Calculated properties

crystal; symmetry; case; theory; remark; atomic volume [Å^3/atom]; measured
Ge₂TaSbTe₅; P3m1; -; rev-vdW-DF2; -; 28.5; -
Nb2MoReS8; Pmm2; -0.8% uniaxial strain along [100]; GFN1-xTB (tight binding); -; 16.1; -
Al₂Ni; P3̄m1; -; SevenNet-0 (machine-learned potential); -; 13.8; -
HfSi5C6; P3m1; -; PET-OMat-S (machine-learned potential); -; 11.4; -
SiC; P3m1; -; vdW-DF2; doubtful: it relaxed to a cell whose proportions differ from the given one's by over 8%; 13.1; SiC (R3m): volume = 10.35 Å³/atom (diffraction)
CoRuNi2Ge4; Pm; -1.2% uniaxial strain along [010]; SevenNet-0 (machine-learned potential); doubtful: it relaxed to a cell whose proportions differ from the given one's by over 8%; 13.9; -
PdPt₂IrSi₄; Pm; -1.5% uniaxial strain along [010]; PET-OMAD-S (machine-learned potential); -; 14.5; -
Sc₂Ge₂Se₂S₃; P3m1; +0.5% biaxial strain in the (0001) plane; DFT-LDA; -; 20.6; -
Zn₃MgO₄; Cm; +2% uniaxial strain along [001]; rigid-ion Morse (force field); -; 11.8; -
SnSi₃C₂Ge₂; Pm; at 10 GPa; rev-vdW-DF2; -; 14.8; -
Ni₇Y₃C₂; P6₃/mmc; -; GGA-PBE; -; 13.2; -
ZrCaO₃; R3̄; -; MACE-MPA-0+D3(BJ) (machine-learned potential); -; 13.9; ZrCaO3 (Pm-3m): volume = 12.99 Å³/atom (diffraction)
Al₄As₃Bi; P3m1; -; AM05; -; 25.1; -
Zn₅CdO₆; P3m1; -; WC; -; 12.4; -
ilmenite-type TiMnO₃; -; -1.5% biaxial strain in the (0001) plane; GGA-PBEsol; -; 10.3; unstrained TiMnO3 (R-3): volume = 10.89 Å³/atom (diffraction)
Ga₂NP; P3m1; +3% biaxial strain in the (0001) plane; GGA-PBEsol; -; 16.1; -
LiZn; R-3m; at 6 GPa; PET-OMat-S (machine-learned potential); -; 13.4; LiZn (Fd-3m) at ambient pressure: volume = 15.14 Å³/atom (diffraction)
SnTi₂PbO₆; P4mm; -; MACE-MPA-0 (machine-learned potential); doubtful: it relaxed to a cell whose proportions differ from the given one's by over 8%; 14.6; -
Mg4ZnO5; R-3m; -; rigid-ion Morse (force field); -; 9.4; -
CsCl-type AlRu; -; -; vdW-DF-cx; -; 13.4; volume = 13.39 Å³/atom (diffraction)
B-type Sc₂O₃; -; -; rigid-ion Morse (force field); -; 11.6; Sc2O3 (Ia-3): volume = 11.92 Å³/atom (diffraction)
ZnGeN2; R3m; at 15 GPa; PET-MAD-S 1.6 (machine-learned potential); -; 10.7; ZnGeN2 (Pna21) at ambient pressure: volume = 11.40 Å³/atom (diffraction)
Cd2ZnS2Se; Imm2; -0.8% biaxial strain in the (010) plane; GGA-PBE; -; 25.0; -
Ni₂PdRuGe₄; Pm; +1% biaxial strain in the (001) plane; BLYP; -; 16.2; -